{"formula": "PbZr0.5Ge0.5O3/NaSbO3 heterostructure, strained to SrTiO3 (001)", "xc": "a dielectric-dependent hybrid with spin–orbit coupling", "valence-band edge of PbZr0.5Ge0.5O3 above that of NaSbO3 [eV]": 1.64, "calculated band gap E_g of PbZr0.5Ge0.5O3 [eV]": 3.17, "calculated band gap E_g of NaSbO3 [eV]": 3.31}
{"formula": "monolayer SnSe on TiN(100)", "xc": "r²SCAN+rVV10", "remark": "the sheet didn't stay whole", "work of adhesion W_adh for rigid separation [J m⁻²]": 1.02, "interlayer distance [Å]": 2.83, "work function Φ of the contact [eV]": 2.83, "vacuum level shift on adding the 2D layer [eV]": 0.496}
{"formula": "tetragonal zirconium trialuminide", "sg": "P4/mmm", "lab value": "ZrAl3 (D023 tetragonal (tI16), I4/mmm): formation enthalpy = -206.4 kJ/mol, or -0.5348 eV/atom (298 K, solution calorimetry in liquid Al)", "xc": "r2SCAN", "E_f [eV atom⁻¹]": -0.52}
{"formula": "Cu(111)/TiC(100) interface, coincidence cell 2", "xc": "r²SCAN+rVV10", "work of interfacial separation [J m⁻²]": 2.53, "minimum interfacial distance [Å]": 1.99, "contact potential difference [eV]": 0.437}
{"formula": "RuAl(111)/NiAl(111) interface, coincidence cell 4", "xc": "r²SCAN+rVV10", "work of interfacial separation [J m⁻²]": 6.61, "minimum interfacial distance [Å]": 2.46, "contact potential difference [eV]": -0.00439}
{"formula": "InGaAs (56.25% In)/In0.125Al0.8125Ga0.0625As0.5Sb0.5 heterostructure, strained to In0.625Al0.375As (001)", "xc": "HSE06 with spin–orbit coupling", "conduction-band edge of In0.125Al0.8125Ga0.0625As0.5Sb0.5 above that of In0.5625Ga0.4375As [eV]": 1.00, "valence-band edge of In0.5625Ga0.4375As above that of In0.125Al0.8125Ga0.0625As0.5Sb0.5 [eV]": -0.0191, "calculated band gap E_g of In0.5625Ga0.4375As [eV]": 0.540, "calculated band gap E_g of In0.125Al0.8125Ga0.0625As0.5Sb0.5 [eV]": 1.52}
{"formula": "Cu(111) on a La2Pd2O5(100) substrate", "xc": "r²SCAN+rVV10 with HSE06 band edges", "remark": "this method failed a lab check: a barrier's change between two metals on one substrate", "E_c − E_F at the interface [eV]": 0.668, "E_F − E_v at the interface [eV]": 2.19}
{"formula": "In0.75Ga0.25As0.6875P0.3125/In0.25Al0.75As on InP(001)", "xc": "HSE06 with spin–orbit coupling", "conduction-band edge of In0.25Al0.75As above that of In0.75Ga0.25As0.6875P0.3125 [eV]": 0.785, "valence-band edge of In0.75Ga0.25As0.6875P0.3125 above that of In0.25Al0.75As [eV]": 0.212, "calculated band gap E_g of In0.75Ga0.25As0.6875P0.3125 [eV]": 0.756, "calculated band gap E_g of In0.25Al0.75As [eV]": 1.75}
{"formula": "Pt(111)/CdF2(111) interface", "xc": "r²SCAN+rVV10", "remark": "this method failed a lab check: work of separation", "work of interfacial separation [J m⁻²]": 0.801}
{"formula": "YSc2Te3", "sg": "P63/mmc", "xc": "r²SCAN+rVV10", "shear modulus [GPa]": 43, "Young's modulus [GPa]": 105}
{"formula": "Ag3Sn(001) on a ZrSiO4(110) substrate", "xc": "r²SCAN+rVV10 with HSE06 band edges", "remark": "this method failed a lab check: a barrier's change between two metals on one substrate", "E_c − E_F at the interface [eV]": 1.85, "E_F − E_v at the interface [eV]": 4.64}
{"formula": "TiO2(101) [P4_2/mnm]/BaNiO3(10-10) interface", "xc": "r²SCAN+rVV10", "work of interfacial separation [J m⁻²]": 0.777, "minimum interfacial distance [Å]": 2.19}
{"formula": "Ca2ZnN2(001) with a hexagonal MoTe2(0001) overlayer", "xc": "r²SCAN+rVV10 with HSE06 band edges", "valence-band edge of MoTe2 above that of Ca2ZnN2 [eV]": -0.498, "conduction-band edge of MoTe2 above that of Ca2ZnN2 [eV]": -0.888}
{"formula": "CaGa4O7(100) with a MgCl2(0001) overlayer", "xc": "r²SCAN+rVV10 with HSE06 band edges", "valence-band edge of MgCl2 above that of CaGa4O7 [eV]": -2.02, "conduction-band edge of MgCl2 above that of CaGa4O7 [eV]": 0.495}
{"formula": "KBr(110)/BaSiN2(010) interface, coincidence cell 2", "xc": "r²SCAN+rVV10", "work of interfacial separation [J m⁻²]": 0.356, "minimum interfacial distance [Å]": 2.78, "interfacial dipole shift [eV]": 0.716}
{"formula": "HfTe2 contact to 1L MoSSe (Se side down)", "xc": "r²SCAN+rVV10 with HSE06 band edges", "remark": "this method failed a lab check: a barrier's change between two contacts, against spectra", "E_c − E_F at the interface [eV]": 1.21, "E_F − E_v at the interface [eV]": 0.740}
{"formula": "Os3Ta deposited on amorphous Al2O3", "xc": "r2SCAN", "remark": "a learned potential made the glass", "work function of the separated electrode [eV]": 4.33, "work of adhesion W_ad for rigid separation [J m⁻²]": 2.58}
{"formula": "Pt2Si", "sg": "P-62m", "lab value": "Pt2Si (I4/mmm): volume = 15.49 Å³/atom (diffraction)", "xc": "r2SCAN", "mean atomic volume [Å³ per atom]": 14.6}
{"formula": "hexagonal Al4Ho3Pt2", "sg": "P-62m", "xc": "PBEsol", "shear modulus [GPa]": 51, "Young's modulus [GPa]": 132}
{"formula": "BiOI(001)/Bi2OS2(001) interface", "xc": "r²SCAN+rVV10", "work of interfacial separation [J m⁻²]": 0.320, "minimum interfacial distance [Å]": 3.70, "interfacial dipole shift [eV]": -0.239}
{"formula": "CaTi3N4", "sg": "R-3m", "case": "partner: MgO(001)", "xc": "r²SCAN+rVV10", "r2SCAN+rVV10 work of adhesion to MgO(001) [J m⁻²]": 2.07}
{"formula": "In0.375Ga0.625As0.8125Sb0.1875/Al0.5625Ga0.4375As0.25Sb0.75 heterostructure, strained to Al0.5625Ga0.4375As0.25Sb0.75 (001)", "xc": "HSE06 with spin–orbit coupling", "conduction-band edge of Al0.5625Ga0.4375As0.25Sb0.75 above that of In0.375Ga0.625As0.8125Sb0.1875 [eV]": 1.08, "valence-band edge of In0.375Ga0.625As0.8125Sb0.1875 above that of Al0.5625Ga0.4375As0.25Sb0.75 [eV]": 0.00668, "calculated band gap E_g of In0.375Ga0.625As0.8125Sb0.1875 [eV]": 0.249, "calculated band gap E_g of Al0.5625Ga0.4375As0.25Sb0.75 [eV]": 1.34}
{"formula": "Au(111) on a ZnGa2S4(100) substrate", "xc": "r²SCAN+rVV10 with HSE06 band edges", "remark": "this method failed a lab check: a barrier's change between two metals on one substrate", "E_c − E_F at the interface [eV]": 1.88, "E_F − E_v at the interface [eV]": 1.70}
{"formula": "SrTiO3(110) with a cubic ZnS(110) overlayer", "xc": "r²SCAN+rVV10 with HSE06 band edges", "valence-band edge of ZnS above that of SrTiO3 [eV]": 1.97, "conduction-band edge of ZnS above that of SrTiO3 [eV]": 2.04}